Task: estimate the SevenNet-l3i5 (machine-learned potential) result for In4P2AsSb [Pmm2].
Answer: bulk modulus 47 GPa

Task: estimate the PBEsol result for Co5Pd [Amm2] (+1.5% biaxial strain in the (001) plane).
Answer: volume 11.4 Å³ per atom

Task: estimate the PET-OMAD-S (machine-learned potential) result for GaAlN2 [P3m1] (P3m1 order with 12% unlike pairs).
Answer: energy relative to the P3m1 order with 25% unlike pairs -0.516 meV/atom

Q: What does PET-OMat-S (machine-learned potential) give for B27 FeB (-1.6% biaxial strain in the (001) plane)?
A: The volume is 7.8 Å³ per atom.
When unstrained FeB (Pnma) is measured, the volume is 8.23 Å³/atom (300 K, diffraction).

Q: What does PBEsol give for WTi3Si4 [Pm] (-1% uniaxial strain along [100])?
A: The volume is 14.2 Å³ per atom.

Q: What does PBE+D3(BJ) give for Cs2LiAsI6 [P4/mmm] (+3% biaxial strain in the (001) plane)?
A: The density of states within about 0.2 eV of the Fermi level is 0.405 states/eV per atom.

Task: estimate the LDA result for normal spinel MgAl2O4.
Answer: calculated band gap 5.38 eV

Q: What does LDA give for Co2Cu [I4/mmm] (remark: doubtful: it includes the strain energy of another functional's geometry)?
A: The energy of formation is 0.85 eV per atom.

Q: What does PBEsol give for wurtzite InN (-0.5% uniaxial strain along [0001])?
A: The lattice constant a is 3.537 Å, the lattice constant c is 5.678 Å, the density is 6.956 g/cm³, the mean distance to the nearest neighbour is 2.152 Å, the shortest distance from N to its first shell of neighbours is 2.152 Å and the longest distance from N to its first shell of neighbours is 2.159 Å.
When InN (hexagonal, P63mc) is measured, a = 3.548 Å (unstrained). When unstrained InN (P63mc) is measured, the density is 6.81 g/cm³ (298 K).

Q: What does r2SCAN give for AlPSe4 [I222]?
A: The calculated smallest direct gap is 1.810 eV.

Task: estimate the LDA result for ZrNb2N3 [I4/mmm] (remark: doubtful: it includes the strain energy of another functional's geometry).
Answer: energy of formation -1.65 eV per atom

Q: What does MACE-MPA-0 (machine-learned potential) give for beta-tin Si (+3% uniaxial strain along [110]) (remark: without LO-TO splitting)?
A: The top optical phonon is 241 cm⁻¹.
When unstrained Si (diamond cubic, Fd-3m) is measured, the highest zone-centre phonon is 520 cm⁻¹ (single crystal, micro-Raman).

Q: What does PBE give for a sheet of Pd2TeSeS2 (+1% biaxial strain in its plane) (remark: doubtful)?
A: The electron affinity is 4.20 eV.

Q: What does PBEsol give for CaMn2P2 [P-3m1] (spins ferromagnetic)?
A: The energy of formation is -0.72 eV per atom.

Task: estimate the EAM (force field) result for NiCoPt2 [Cmmm].
Answer: volume 12.8 Å³ per atom

Q: What does PET-OMat-S (machine-learned potential) give for MnCoPt6 [P4mm]?
A: The volume is 14.9 Å³ per atom.